Calculations on La2SiO5 (P21/c) with an estimate of Ce³⁺'s light (PBEsol ΔSCF and a learned potential's force constants, scaled to measurement) yield a predicted energy of the 5d–4f luminescence of Ce³⁺ of 3.40 eV.
Calculations on Pb8Tc2O11 (P4/nnc) with r²SCAN yield an incompressibility of 34 GPa.
Calculations on Zr$_2$Re$_7$N$_{14}$ (C222$_1$, #20) with r²SCAN yield a crystallographic density D$_x$ of 10.52 g/cc, a decomposition energy (negative if stable) of -8 meV atom⁻¹, a cohesive energy of the solid of 6.20 eV atom⁻¹ and an electronic density of states at the Fermi level N(E$_F$) of 0.09 per eV per atom.
Calculations on MoSi2O7 (Pnnm) with r2SCAN+U yield a formation energy per atom of -2.57 eV atom⁻¹.
Calculations on Na$_3$LiNiSn$_4$O$_{12}$ (P2/m, #10) with r²SCAN yield a magnetization M of 0.00 Bohr magnetons per atom.
With r²SCAN, we obtain for Ru3GaGeAs (Amm2) a modulus of rigidity (G) of 85 GPa and a modulus of elasticity in tension of 227 GPa.
Calculations on CdTiO$_3$ (P6$_3$/mmc, #194) with HSEsol yield a formation energy per atom of -2.27 eV atom⁻¹. In experiments on CdTiO3 (R-3), the formation enthalpy is -1231 kJ/mol (298 K, Barin's thermochemical tables).
With r²SCAN, we obtain for ZrTiSi3Se (Cmcm) a crystallographic density D$_x$ of 5.03 g/cc, a decomposition energy (negative if stable) of 4 meV atom⁻¹, a cohesive energy of the solid of 5.36 eV atom⁻¹ and an electronic density of states at the Fermi level N(E$_F$) of 0.17 per eV per atom.
With PBEsol, we obtain for the (101) surface of MgNbAl2 (P4/mmm) a surface energy of 1.50 J m-2.
Calculations on Ba2TiO4 (P21/c) with r2SCAN+rVV10 yield an incompressibility of 72 GPa.
Calculations on AgBeAlTe$_3$ (C222$_1$, #20) (carriers: holes) with HSE06 with spin-orbit coupling where it matters, averaged at 300 K, over all directions yield an avg. m$_h$* at the HSE06 level of 0.47 mₑ.
With r²SCAN, we obtain for NaSrPd$_4$Si$_4$ (P4/mmm, #123) a formation energy per atom of -0.63 eV atom⁻¹.